Computed values

PBE+D3(BJ) run on monoclinic Hf2SnPtS8 (P2/m, No. 10), -0.8% axial strain in the [100] direction finished: unit-cell edge length a = 6.183 angstrom, b-axis length = 3.611 angstrom, c-axis lattice parameter = 11.23 angstrom, ρ = 6.140 g/cm^3, mean nearest-neighbor separation = 2.475 angstrom, minimum first-shell distance around Hf = 2.521 angstrom
DFT (PBE) run on orthorhombic KRb3Ni2O4 (Amm2, No. 38), +1.2% (001) biaxial strain finished: atomic volume = 23 A^3/atom
MACE-MPA-0 (machine-learned potential) run on tetragonal IrCoAl2 (P4/mmm, No. 123), +1% axial strain in the [110] direction finished: E_strain = 1.188 meV/atom, uniaxial tensile stress (negative in compression) = 2.990 GPa
SCAN run on KCu2NbSe4 (Ama2), at 4 GPa finished: calculated lowest direct bandgap = 1.516 eV
revPBE+D3 run on chalcopyrite MgSiN2 finished: compression modulus = 175 GPa; vs lab value: MgSiN2 (Pna21): bulk modulus 184 GPa (powder)
rVV10 run on orthorhombic Al2B2N3As (Pmm2, No. 25) finished: unit-cell edge length a = 3.038 angstrom, b-axis length = 7.085 angstrom, c-axis lattice parameter = 5.334 angstrom, ρ = 2.784 g/cm^3, mean nearest-neighbor separation = 1.698 angstrom, minimum first-shell distance around As = 1.924 angstrom
DFT (PBEsol) run on monoclinic MgZnGe2O6 (C2/c, No. 15) finished: lowest optical phonon frequency at Γ (imaginary shown as negative) = 92.40 cm^-1
DFT-LDA run on tetragonal Mn2GaAl2Ge (P4mm, No. 99), ε_biax = +1.6% in the (001) plane, all other strains zero finished: magnetic moment per atom = 0.7 μB per atom
MS2 run on hexagonal TaMoN2 (P-6m2, No. 187) (remark: doubtful: it includes the strain energy of another functional's geometry) finished: E_form = -0.7 eV per atom
DFT (PBE) run on cubic Ba2Si (Fm-3m, No. 225) finished: compression modulus = 22 GPa
PET-OMat-S (machine-learned potential) run on Ti3Ru5RhAl3 (P4mm) finished: E_form = -0.8 eV per atom
DFT (PBEsol) run on MnFe5 (P2/m), +1% biaxial strain in the (010) plane, other dimensions held finished: D(E) averaged from about 0.2 eV below to about 0.2 eV above EF = 1.036 states/eV per atom, degree of spin polarisation around EF = 46.86 %, largest local magnetic moment (spin contribution) = 2.261 μ_B, E_strain = 3.424 meV/atom, average in-plane normal stress (+ tensile, − compressive) = 5.088 GPa
PET-OMat-S (machine-learned potential) run on rhombohedral ScAlN2 (R-3m, No. 166) (remark: without LO-TO splitting) finished: highest Γ-point phonon frequency = 666 cm^-1
DFT (PBEsol) run on tetragonal AlZrCN (P4/mmm, No. 123), -0.75% (001) biaxial strain finished: out-of-plane strain normal to (001) = 0.548 %
DFT (PBEsol) run on orthorhombic MgCO3 (Pnma, No. 62) finished: calculated electronic band gap = 4.5 eV
WC run on Heusler VNi2Sn (Fm-3m, No. 225) finished: magnetic moment per atom = 0.2 μB per atom